Calculated properties

Calculations on Y₄RuCo (space group #97) with PET-OMat-S (machine-learned potential) yield an average volume per atom of 23.9 Å3/atom.

With Stillinger-Weber (force field), we obtain for ordered ZnS₀.₃₇₅Se₀.₆₂₅ (space group #160) an average volume per atom of 21.7 Å3/atom.

With DFT (r2SCAN), we obtain for MoPt2-type VPt₂ (space group #71) an average volume per atom of 14.4 Å3/atom. In experiments on it, the volume is 14.39 Å³/atom (diffraction).

With PET-MAD-S 1.6 (machine-learned potential), we obtain for TiPtAuLi (space group #119) an average volume per atom of 15.2 Å3/atom.